1. hexagonal WMoSe2Te2 [P-6m2, #187]: LDA (VWN) calculated band gap 0.4 eV
2. wurtzite GaP [P63mc], +1% uniaxial strain along [11-20]: DFT-PBEsol calculated band gap 1.2 eV; vs experiment: GaP (wurtzite, P63mc): band gap = 2.13 eV (nanostructure, 4 K)
3. InAl3N4 [Pm]: GW (G₀W₀@PBEsol) calculated band gap 3.2 eV
4. NaMgBO3 [C2/c]: DFT-PBEsol calculated band gap 3.7 eV
5. H2CoO2 [P-3m1]: DFT-r2SCAN calculated band gap 0.0 eV
6. tetragonal TiVCN [P4/mmm, #123], +3% uniaxial strain along [001]: AM05 calculated band gap 0.0 eV
7. trigonal Au3Ag4In5 [P3m1, #156], -1% biaxial strain in the (0001) plane: optB88-vdW calculated band gap 0.0 eV
8. rhombohedral TiNb2Mo3Co7 [R3m, #160]: DFT-PBEsol calculated band gap 0.0 eV